Calculations on Ti (Fm3̄m, No. 225) with WC yield a mean atomic volume of 16.8 Å^3/atom. Measurements on Ti (P63/mmc) find a volume of 17.66 Å³/atom (diffraction).
Calculations on Ag₂Mn₃VO₈ (P31c, No. 159) with PBE+U yield an enthalpy of formation of -1.64 eV per atom.
Calculations on B₂NP (P3m1, No. 156) (at a pressure of 6 GPa) with r2SCAN+D3(BJ) yield a lattice parameter a of 2.683 Å, a unit cell dimension c of 17.75 Å, a mass per unit volume of 2.998 g/cm³, a mean nearest-neighbor separation of 1.671 Å, a shortest P–neighbor distance in the first coordination shell of 1.792 Å and a distance from phosphorus to the furthest atom in its first coordination sphere of 1.904 Å.
With PBEsol0, we obtain for PbGeO₄ (Cmmm, No. 65) (constrained to the TiGeO₄ lattice) a calculated electronic band gap of 3.19 eV.
With r²SCAN, we obtain for Ti₃Nb₂VN₆ (Amm2, No. 38) (+3% biaxial strain parallel to (001)) a lattice parameter a of 5.438 Å, a unit cell dimension b of 3.011 Å, a unit cell dimension c of 14.93 Å, a mass per unit volume of 6.309 g/cm³, a mean nearest-neighbor separation of 2.132 Å and a shortest V–neighbor distance in the first coordination shell of 2.100 Å.
With PBEsol, we obtain for MnFe₃ (R3̄m, No. 166) (+0.5% biaxial strain parallel to (112̄0)) an average DOS within approximately ±0.2 eV of the Fermi level of 1.172 states/eV per atom, a mean carrier speed at the Fermi energy of 2.692 10⁵ m/s, a spin polarization near the Fermi level of 50.84 %, a maximum site-projected spin moment of 2.052 μ_B, a strain energy of 0.760 meV/atom and a mean in-plane normal stress in the tension-positive convention of 2.230 GPa.
With r²SCAN, we obtain for Mn4CoVO8 (P-1) a magnetization M of 0.57 μ_B/atom.
With PBE, we obtain for Sn₂GePb₅ (Pmm2, No. 25) (+3% biaxial strain parallel to (001)) an average DOS within approximately ±0.2 eV of the Fermi level of 0.243 states/eV per atom, a strain energy of 7.468 meV/atom and a mean in-plane normal stress in the tension-positive convention of 0.990 GPa.
With rSCAN, we obtain for ScBiFe₂O₆ (R3, No. 146) a calculated electronic band gap of 1.62 eV.
With PBEsol, we obtain for RuPtAgAl (P4̄3m, No. 215) an enthalpy of formation of -0.14 eV per atom.
With SevenNet-0 (machine-learned potential), we obtain for ordered Mg₃Sb₁.₅As₀.₅ (R3̄m, No. 166) (at a pressure of 4 GPa) a mean atomic volume of 25.5 Å^3/atom.
With PET-OMat-S (machine-learned potential), we obtain for γ-Ge₃N₄ (Fd3̄m, No. 227) ((111) biaxial strain, ε_∥ = +2%, ε_⊥ = 0) a strain energy of 13.29 meV/atom and a mean in-plane normal stress in the tension-positive convention of 9.872 GPa.